Simulation summary

BeKAsO4 (P63, #173)
functional: r²SCAN
volume: 13 Å³ per atom

rhodium monohydride (Fm-3m, #225)
functional: r²SCAN
volume: 8 Å³ per atom

hexagonal Bi2Ge2Te5 (P-3m1, #164)
functional: r²SCAN+rVV10
volume: 31 Å³ per atom

cubic perovskite HgRbF3 (Pm-3m, #221)
functional: r²SCAN
volume: 19 Å³ per atom
observed: volume 17.86 Å³/atom (diffraction)